Lattice constant a: calculated and measured

KDyO2 (R-3m). Measurements give 3.47 Å (α-NaFeO2 type, X-ray powder diffraction). Calculations give 3.44 Å with DFT-PBEsol.

La2TeI2 (R-3m). In the lab it is 4.51 Å (X-ray powder diffraction). Calculations give 4.456 Å with PBE+D3(BJ).

K4BeAs2 (R-3m). Experiment gives 5.681 Å (diffraction) and 5.681 Å. Calculations give 5.674 Å with DFT-r2SCAN and 5.623 Å with DFT-PBEsol.

HfCoSn (P-62c). Experiment gives 7.131 Å (single crystal, single-crystal X-ray diffraction). Calculations give 7.059 Å with DFT-r2SCAN, 7.029 Å with DFT-PBEsol and 7.113 Å with DFT-PBE.

EuAg2Si2 (I4/mmm). Experiment gives 4.309 Å (diffraction) and 4.17 Å (diffraction). Calculations give 4.209 Å with DFT-PBEsol.

HfFe2 (Fd-3m). Experiment gives 7.02 Å. Calculations give 6.883 Å with DFT-PBEsol.

YMn6Sn4Ge2 (P6/mmm). Experiment gives 5.399 Å (295 K, powder XRD). Calculations give 5.345 Å with DFT-PBE.

LiYS2 (R-3m). In the lab it is 3.898 Å. Calculations give 3.908 Å with DFT-PBE, 3.862 Å with DFT-PBEsol and 3.904 Å with DFT-r2SCAN.

FeTe (P63/mmc). In the lab it is 3.808 Å (NiAs type) and 3.81 Å (NiAs type). Calculations give 4.258 Å with DFT-r2SCAN.

Co5B2P (I4/mcm). Experiment gives 5.42 Å (powder). Calculations give 5.279 Å with DFT-PBE.

BaGa2H2 (P-3m1). Experiment gives 4.529 Å (diffraction). Calculations give 4.483 Å with DFT-PBEsol, 4.514 Å with DFT-r2SCAN and 4.553 Å with DFT-PBE.

YbCoIn5 (P4/mmm). Experiment gives 4.559 Å (diffraction). Calculations give 4.498 Å with DFT-PBEsol and 4.537 Å with DFT-r2SCAN.

fcc Sr. Measurements give 6.086 Å (ccp, 298 K, average of several determinations, X-ray diffraction) and 6.08 Å (fcc, 298 K). Calculations give 6.063 Å with PBE0, 5.919 Å with DFT-PBEsol and 6.112 Å with DFT-HSE06.

Ba3P6N8O6 (P-3). Experiment gives 7.402 Å (297 K, diffraction). Calculations give 7.409 Å with DFT-PBEsol and 7.412 Å with DFT-HSE06.

hcp Pb (P63/mmc). In the lab it is 3.48 Å (diffraction). Calculations give 3.537 Å with DFT-PBE, 3.483 Å with DFT-r2SCAN and 3.44 Å with DFT-PBEsol.

RbBe3MnF9 (P-6c2). In the lab it is 6.784 Å (benitoite type, powder). Calculations give 6.872 Å with PBE+U.